Computed values

- titanium orthosilicate (Pmma, orthorhombic), biaxial ε∥ = +1.5%, (001) plane: vdW-DF-cx calculated energy gap 3.35 eV
- SnCuAg2 (Pmm2, orthorhombic), +2% axial strain along [010] at fixed cross-section: DFT-PBEsol calculated energy gap 0.00 eV
- Li4AsH (I41/a, tetragonal): HSE06@PBE calculated energy gap 1.57 eV
- rubidium tetrafluoroferrate(III) (P4/mmm, tetragonal): DFT-PBEsol calculated energy gap 1.17 eV
- SiGe (P3m1), -0.8% biaxial strain in the (0001) plane: PBEsol0 calculated energy gap 1.50 eV; vs experiment: Si0.5Ge0.5 (alloy, amorphous): optical gap = 1.43 eV (film, hydrogenated a-Si,Ge:H, about 50 at.% Ge, magnetron sputtered, Tauc plot)
- GeSi2N4 (Pm, monoclinic), biaxial ε∥ = -2.25%, (010) plane: HSE06@PBE calculated energy gap 5.05 eV
- NbWC2 (P4/mmm, tetragonal): DFT-r2SCAN calculated energy gap 0.00 eV
- Ga2SeS, sheet, +4.5% biaxial strain in its plane: DFT-PBE calculated energy gap 1.15 eV
- In3P2As (Imm2, orthorhombic): GW (G₀W₀@PBE) calculated energy gap 0.73 eV
- NbSSe (P3m1), +2.4% biaxial strain in the (0001) plane, other dimensions held: DFT-PBEsol calculated energy gap 0.00 eV
- PbCdSSe (R3m, rhombohedral), in the unit cell of MgPbSSe: PBE0 calculated energy gap 1.65 eV
- silver bismuth sulfide (R-3m, rhombohedral): DFT-PBEsol calculated energy gap 0.41 eV; vs experiment: AgBiS2 (alloy, Fm-3m): band gap = 0.79 eV (photothermal deflection spectroscopy)
- GaIn2ScO6 (P-6m2, hexagonal): DFT (LDA) calculated energy gap 1.56 eV
- Zn2CdCaO4 (Amm2, orthorhombic): DFT-HSE06 calculated energy gap 2.37 eV
- Ge5C (Imm2, orthorhombic): DFT-PBE calculated energy gap 0.00 eV
- ZnPtSi (F-43m, cubic), in the unit cell of PtCdSi: SCAN calculated energy gap 0.00 eV